Computed values

## C12H4N4S3 (Pna21, #33), under 1.5 GPa
r²SCAN+rVV10 results
theoretical smallest direct gap: 1.338 eV

## SbAl3N2P2 (P3m1, #156)
DFT-r2SCAN results
energy of formation: -0.5 eV per atom

## MnIn2AlO6 (R3)
DFT-PBEsol results
volume: 11 Å³ per atom

## TiCoMnSi2 (I-4m2, #119)
DFT-r2SCAN results
net moment: 0.9 μB per atom

## Mg4ZnSeTe4 (Cm)
MS-PBEl results
remark: doubtful: it includes the strain energy of another functional's geometry
energy of formation: -0.9 eV per atom

## C8H8N2Se2 (C2/c, #15), under 3 GPa
EV93 results
theoretical band gap: 0.9 eV

## V6CrRu (P4/mmm)
SevenNet-0 (machine-learned potential) results
volume: 13 Å³ per atom

## TiCu2MgTe4 (I-42m, #121)
WC results
mean electron mass: 0.80 electron masses

## AlIn2P3 (C2/m, #12), +2.25% (001) biaxial strain, out-of-plane dimension fixed
DFT-PBEsol results
density of states within about 0.2 eV of the Fermi level: 0.322 states/eV per atom
energy relative to the unstrained cell: 10.61 meV/atom
mean in-plane stress, positive in tension: 3.667 GPa

## Zn6MgS6Se (R3m, #160), +2% isotropic strain within the (0001) plane
DFT-r2SCAN results
strain normal to the (0001) plane: -1.224 %

## Ag5Zn3La2 (C2, #5)
DFT-r2SCAN results
energy of formation: -0.2 eV per atom

## ZnCa2SO6 (R-3, #148)
DD-RSH-CAM results
theoretical band gap: 5.3 eV

## Cd2ZnS2Se (I4mm)
OFR2 results
density of states within about 0.2 eV of the Fermi level: 0.128 states/eV per atom

## Ga2Co2Ge (P-3m1, #164)
MACE-MPA-0 (machine-learned potential) results
energy of formation: -0.3 eV per atom

## SnCdK2Br6 (R3, #146)
DFT-HSE06 results
volume: 35 Å³ per atom

## TiZrGe2O8 (I-4, #82), +2.4% (001) biaxial strain, out-of-plane dimension fixed
optB88-vdW results
remark: doubtful
mean electron mass: 7.31 electron masses

## Mn3Cr5Fe3Si5 (R3m)
PBEsol+DMFT results
theoretical band gap: 0.0 eV

## Al4Ga3InP8 (R3m, #160)
DFT-PBEsol results
volume: 21 Å³ per atom

## CuInBaS3 (Cmcm, #63)
DFT-HSE06 results
theoretical smallest direct gap: 1.472 eV
median energy of the optical transitions: 6.378 eV

## Sn2Co3 (P4/mmm, #123)
MACE-MPA-0 (machine-learned potential) results
volume: 14 Å³ per atom

## Ni4Co5Ir (P3m1, #156), under 7.5 GPa
r²SCAN-L results
density of states within about 0.2 eV of the Fermi level: 1.011 states/eV per atom
spin polarisation near the Fermi level: -52.86 %
largest spin moment on one atom: 1.778 μB

## C14H8Hg2I4S6 (P-1, #2), +1.5% isotropic strain within the (001) plane
r²SCAN+D3(BJ) results
remark: doubtful
mean electron mass: 2.32 electron masses

## Zr2TlN (P63/mmc)
SevenNet-0 (machine-learned potential) results
lowest optical phonon at the zone centre (negative if imaginary): 30.55 cm⁻¹

## Al3NiPdPtZr3 (P-6, #174)
PBEsol+DMFT results
theoretical band gap: 0.0 eV

## Sc2Sn3Se3Te3 (C2/m, #12)
DFT-r2SCAN results
volume: 29 Å³ per atom

## C15 Ni2Lu
DFT-HSE06 results
theoretical band gap: 0.0 eV

## wolframite-type MoMgO4
rMGGAC results
remark: doubtful
hole mass (harmonic mean over directions): 2.973 m_e

## AuAgCa2As2 (P-6m2, #187)
DFT-PBEsol results
density of states within about 0.2 eV of the Fermi level: 0.050 states/eV per atom

## cinnabar CdTe (P3121), +2.4% shear strain between [11-20] and [0001]
HSE12s results
theoretical band gap: 1.1 eV
experimental value: unstrained CdTe (cubic, F-43m): band gap = 1.44 eV (direct)

## SrTiO3 (I4/m), -1% biaxial strain in the (001) plane
PET-OMAD-S (machine-learned potential) results
volume: 14 Å³ per atom
experimental value: unstrained SrTiO3 (Pm-3m): volume = 11.91 Å³/atom (diffraction)

## Al2Ag2Y (I4/mmm, #139)
r²SCAN+SOC results
volume: 20 Å³ per atom

## CoY (Cmcm, #63), same cell size and shape as YAl
WC results
theoretical band gap: 0.0 eV